DFT results

## Lu2MnPt2 in Cmce
r²SCAN results
cell volume per atom: 20 Å3/atom

## Cs2TlF5 in P4/mmm
r²SCAN results
cell volume per atom: 24 Å3/atom

## Na2CoMnO4 in Imma
r²SCAN results
cell volume per atom: 10 Å3/atom

## Sr2YIrO6 in P21/c
r²SCAN results
cell volume per atom: 14 Å3/atom

## HgAuTeI in I212121
r²SCAN+rVV10 results
cell volume per atom: 34 Å3/atom

## MnCrS2Cl in Pnma
r²SCAN+rVV10 results
cell volume per atom: 19 Å3/atom

## BaMnPdAs2 in P4/mmm
PBE results
cell volume per atom: 23 Å3/atom

## calcium carbide-II in C2/c
r²SCAN results
cell volume per atom: 16 Å3/atom
experiment: CaC2 (P-1): volume 16.32 Å³/atom (diffraction)